Simulation summary

We ran r²SCAN+D4 on YOF (P-3m1) and found that its static dielectric constant is 10.5.
We ran r²SCAN+D4 on SbOCl (P21/m) and found that its V/N is 23.0 Å^3/atom. Experiment gives SbOCl (P21/c) a volume of 22.66 Å³/atom (diffraction).
When RbNaBaH4 (I4mm) is calculated with hybrid DFT (HSE06), the computed energy gap is 4.28 eV.
We ran r²SCAN+rVV10 on LiAlCl4 (P-42c) and found that its formation energy from the elements is -1.95 eV per atom.
We ran DFT (PBEsol) on Nb2SiB2 (P4/mbm) (wavelength: 633, thickness: 10) and found that its lowest principal plasma energy is 4.10 eV, its plasma frequency anisotropy ω_p,mid/ω_p,max along the principal axes is 1, its reflectivity at 633 nm is 54 %, its plasmonic figure of merit −ε′/ε″ at 633 nm is 0.00, its lightness L* is 77 and its a* (redness/greenness) is 1.
We ran Boltzmann equation in PET-MAD (on a structure that the potential relaxed and DFT didn't) on MgS (F-43m) (temperature: 300) and found that its phonon MFP at 50% of cumulative κ_L at 300 K from the Boltzmann transport equation with an MLIP is 69.0 nm.
When Na9Ca3O4 (R-3m) is calculated with DFT (r2SCAN), the formation energy from the elements is -1.39 eV per atom.
When Zn(OH)2 (Cmc21) is calculated with r²SCAN+D4, the D_calc is 4.05 g/cm3. Measurements on Zn(OH)2 (P212121) find a density of 3.03 g/cm³.
When K2NiF4-type Ba2SnO4 is calculated with an independent-particle absorption spectrum (r²SCAN+rVV10, shifted to HSE06's gap), the optical birefringence at 589 nm is 0.044, the 589 nm refractive index is 1.99 and the computed absorption onset offset E_onset − E_g is 0.39 eV.
We ran DFT (r2SCAN) on LiCuP (P4/nmm) and found that its D_calc is 4.02 g/cm3, its formation energy with respect to competing phases is 37 meV atom⁻¹, its E_coh is 3.41 eV per atom and its density of states at the Fermi level is 0.33 per eV per atom.
When NaGaGe2O6 (C2/c) is calculated with hybrid DFT (HSE06), the computed energy gap is 4.80 eV.
When Rb2GeS3 (C2/m) is calculated with rev-vdW-DF2, the formation energy from the elements is -1.01 eV per atom.